Calculated properties

compound & symmetry & system & experimental value & functional & remark & result \\
\hline
Pb$_{2}$ZrTiO$_{6}$ & No. 25 & +0.5% isotropic strain within the (001) plane & - & r2SCAN & doubtful & electron band mass 1.15 mₑ \\
CdHgSSe & R3m & -1.5% uniaxial strain along [0001], other dimensions held & - & Stillinger-Weber (force field) & without LO-TO splitting & highest Γ-point phonon frequency 349 cm^-1 \\
villiaumite (NaF) & - & - & bulk modulus 46.5 GPa (rocksalt, 293 K) & PBE+D3(BJ) & - & bulk modulus B 52 GPa \\
TaW$_{4}$C$_{5}$ & No. 187 & - & - & MACE-MPA-0 (machine-learned potential) & without LO-TO splitting & highest Γ-point phonon frequency 636 cm^-1 \\
Zn$_{2}$SeTe & No. 160 & - & - & rev-vdW-DF2 & - & average volume per atom 26.0 A^3/atom \\
TaWC$_{2}$ & No. 156 & [1-100] axis strained uniaxially by -1.2% & - & PBE & - & unit cell dimension a 3.282 angstrom; unit cell dimension c 5.745 angstrom; ρ 11.97 g/cm^3; average nearest-neighbor distance 2.039 angstrom; minimum first-shell distance around C 2.007 angstrom; maximum first-shell bond length around carbon 2.088 angstrom \\
Cl$_2$NbP$_2$W & P-6m2, no. 187 & - & - & LDA & - & density of states within about 0.2 eV of the Fermi energy 0.561 states/eV per atom \\
LiScSTe & No. 25 & -2% isotropic strain within the (001) plane & - & PBEsol & - & lowest ω$_{opt}$(Γ) (< 0 if imaginary) 87.44 cm^-1 \\
Ga$_{3}$AlP$_{4}$ & No. 38 & under 1.5 GPa & - & HSE06@PBE & - & computed lowest direct bandgap 2.258 eV \\
anti-CdCl2-type Cs$_{2}$O & - & - & - & PBE+D3(BJ) & - & one-third of the trace of the high-frequency dielectric tensor 4.516; direction-averaged n(0) 2.125 \\
ZnSnO2 & Imma & - & - & mBJ & - & computed VBM–CBM gap 1.99 eV \\
trigonal Se & P3121 & - & volume 27.10 Å³/atom (diffraction) & rev-vdW-DF2 & - & average volume per atom 25.2 A^3/atom \\
antiperovskite Ca$_{3}$NBi & - & - & - & PBEsol & - & computed lowest direct bandgap 0.343 eV \\
TbNiSn & No. 62 & - & - & PBE & - & average volume per atom 20.6 A^3/atom \\
HfO2 & P42/nmc & - & HfO2 (phase not stated): smallest direct gap 5.9 eV & HSE06@PBE & - & computed lowest direct bandgap 6.510 eV \\
cubic SrF2 & Fm-3m & - & static permittivity 6.5 (300 K, at 500 Hz-100 GHz) & LDA & - & static ε$_{r}$ 6.6 \\